[rigid-ion Morse (force field)] CaAl2ZrO6 (R32), at 4.5 GPa: cell volume per atom = 9.7 Å3/atom
[revPBE] cubic GaAs (remark: without LO-TO splitting): maximum zone-center phonon frequency (no LO-TO splitting) = 252 cm-1 [observed: highest zone-centre phonon = 267.5 cm⁻¹ (zone-centre TO phonon)]
[HSE06] GaSbSe2Te, 2D sheet: calculated band gap = 0.48 eV
[AM05] iron nickel aluminum antimonide (Fe3Ni3AlSb) (No. 38), -0.75% biaxial strain in the (001) plane: total magnetic moment per atom = 0.79 Bohr magnetons per atom
[PBEsol] intermetallic CuPt (No. 187), on the lattice of NiPt: average Fermi velocity = 7.236 10⁵ m/s
[r2SCAN] LuAgAs4O12 (No. 2) (remark: doubtful: it includes the strain energy of another functional's geometry): enthalpy of formation = -1.46 eV/atom
[PBEsol] Pb2ZrTiO6 (P4mm), +1.5% uniaxial strain along [100]: c-axis lattice parameter = 8.334 Å, mass per unit volume = 8.029 g/cm^3, mean nearest-neighbour (NN) spacing = 2.066 Å, minimum distance from Zr to its nearest neighbors = 1.960 Å, first-shell Zr bond distance (max.) = 2.068 Å, average transverse strain = -0.565 %
[PBE] ordered Zn0.8Hg0.2S (No. 119): enthalpy of formation = -0.66 eV/atom